Compound & Space group & Case & expt. & Functional & Remark & Result \\
\hline
thallium chromium lead oxide (Tl2Cr2PbO8) & R-3m, #166 & V_O[0] center (site 1 of 2), 26-atom supercell & - & SCAN+rVV10 & - & computed largest energy gap near the Fermi level 1.244 eV; computed energy gap between occupied and unoccupied states 0.000 eV \\
Cd4Zn2Se5Te & Cm & neutral Zn vacancy (next to 2 Se and 2 Te), 36-atom cell & - & DD-RSH-CAM & doubtful: a hybrid seldom loses a moment, so this one has probably kept a false state from its start & computed largest energy gap near the Fermi level 1.393 eV; net magnetic moment of the simulation cell (spin only) 0.000 μ_B; largest single-site spin moment (m_max) 0.000 μ_B \\
Ag2AsOF5 & Imm2, #44 & Se_O center, 1 out of 4 & - & HISS & - & computed largest energy gap near the Fermi level 3.065 eV; computed energy gap between occupied and unoccupied states 3.065 eV \\
GeS & - & Al substituting for Ge in a sheet, 1 in 16 & - & HISS & - & computed largest energy gap near the Fermi level 1.889 eV; computed energy gap between occupied and unoccupied states 1.334 eV; net magnetic moment of the simulation cell (spin only) 1 μ_B; largest single-site spin moment (m_max) 0.222 μ_B \\
Rb4IrO4 & I4/m & neutral O vacancy, 36-atom cell & - & hybrid DFT (HSE06) & not the ground state; doubtful & computed largest energy gap near the Fermi level 0.549 eV \\
TlK2SbCl6 & R3, #146 & - & - & HSE12s & - & computed largest energy gap near the Fermi level 3.304 eV; computed energy gap between occupied and unoccupied states 3.304 eV \\
epsilon-indium(II) selenide & P-6m2, #187 & Sr_In center (site 2 of 2), 1 out of 16 & undoped InSe (P-6m2): band gap 1.31 eV (4 K, near-band-edge photoluminescence peak) & DD-r2SCANH & - & computed largest energy gap near the Fermi level 1.073 eV; computed energy gap between occupied and unoccupied states 1.073 eV; net magnetic moment of the simulation cell (spin only) 1 μ_B; largest single-site spin moment (m_max) 0.200 μ_B \\
double perovskite caesium sodium bismuth chloride & - & Br_Cl center, 1 out of 18 & undoped Cs2NaBiCl6 (Fm-3m): optical gap 3.42 eV (UV-vis absorption) & DFT (r2SCAN) & - & computed largest energy gap near the Fermi level 4.124 eV; computed energy gap between occupied and unoccupied states 4.124 eV \\
GeBi4S7 & Cm & - & - & r2SCAN+rVV10+SOC & - & computed largest energy gap near the Fermi level 0.284 eV; computed energy gap between occupied and unoccupied states 0.284 eV \\
ordered Ga0.75Al0.25As0.5Sb0.5 & Cmm2, #35 & Ga_Al[0] center, 32-atom supercell & - & DD-RSH-CAM & - & computed largest energy gap near the Fermi level 0.767 eV; computed energy gap between occupied and unoccupied states 0.767 eV \\
rubidium beryllium chloride (RbBeCl3) & Cmc2_1, #36 & H_i[0] center, 30-atom supercell & - & CAM-B3LYP & - & computed largest energy gap near the Fermi level 7.036 eV; computed energy gap between occupied and unoccupied states 7.036 eV; net magnetic moment of the simulation cell (spin only) 1 μ_B; largest single-site spin moment (m_max) 0.351 μ_B \\
monoclinic gallium sesquioxide & - & - & band gap 4.9 eV (monoclinic) & MS1 & - & computed largest energy gap near the Fermi level 2.784 eV; computed energy gap between occupied and unoccupied states 2.784 eV \\
ordered Hf0.25Zr0.5Ti0.25S2 & P3m1, #156 & vanadium dopant on a Ti site, 1 out of 4 & - & B1WC & doubtful: the run may have ended in a false, metastable or unconverged electronic or spin state & computed largest energy gap near the Fermi level 0.259 eV; computed energy gap between occupied and unoccupied states 0.000 eV \\
rubidium potassium thallium bromide (Rb2KTlBr4) & P2/m, #10 & V_Rb[0] center (site 2 of 2), 32-atom supercell & - & DFT (LDA) & - & computed largest energy gap near the Fermi level 3.429 eV; computed energy gap between occupied and unoccupied states 0.000 eV \\
cadmium zinc sulfide (Cd2ZnS3) & Cm, #8 & As_S center (site 5 of 6), 1 out of 18 & - & HSE06+SOC & - & computed largest energy gap near the Fermi level 1.219 eV; net magnetic moment of the simulation cell (spin only) 0.964 μ_B; largest single-site spin moment (m_max) 0.279 μ_B; maximum on-site orbital magnetic moment (absolute value) 0.008 μ_B \\
ordered Mg0.5Cd0.5SiP2 & I-4, #82 & - & - & r2SCANh & - & computed largest energy gap near the Fermi level 2.202 eV; computed energy gap between occupied and unoccupied states 2.202 eV \\
HgZn3Te4 & P1 & Se substituting for Te (site 4 of 4), 1 in 16 & - & hybrid DFT (HSE06) & - & computed largest energy gap near the Fermi level 1.369 eV; computed energy gap between occupied and unoccupied states 1.369 eV \\
Zn2Cd4Se3Te3 & P3m1, #156 & - & - & hybrid DFT (HSE06) & - & computed largest energy gap near the Fermi level 1.166 eV; computed energy gap between occupied and unoccupied states 1.166 eV \\
rubidium potassium palladium bromide (RbKPdBr4) & Pmmm, #47 & Na_Rb center, 1 out of 8 & - & RS-DDH & - & computed largest energy gap near the Fermi level 4.040 eV; computed energy gap between occupied and unoccupied states 4.040 eV \\
lithium scandium niobium nitride (LiSc2NbN4) & Fmm2, #42 & P_N center (next to 1 Li, 1 Nb and 4 Sc), 1 out of 16 & - & RS-DDH & - & computed largest energy gap near the Fermi level 1.520 eV; computed energy gap between occupied and unoccupied states 1.520 eV \\
K2ZnSi2O6 & C2221 & - & - & DD-r2SCANH & - & computed largest energy gap near the Fermi level 8.318 eV; computed energy gap between occupied and unoccupied states 8.318 eV \\
beta-Si3N4 & P63/m & - & Si3N4 (amorphous): band gap 5.0 eV (298 K) & hybrid DFT (HSE06) & - & computed largest energy gap near the Fermi level 5.786 eV; computed energy gap between occupied and unoccupied states 5.786 eV \\
strontium chromium tantalum oxide (Sr2CrTaO6) & I4/m, #87 & V_O[0] center (6-fold site), 30-atom supercell & - & DFT (r2SCAN) & not the ground state & computed largest energy gap near the Fermi level 0.364 eV; computed energy gap between occupied and unoccupied states 0.364 eV \\
K2PtBr4 & P4/mmm & S substituting for Br, 1 in 16 & - & DFT-PBEsol & doubtful & computed largest energy gap near the Fermi level 0.917 eV \\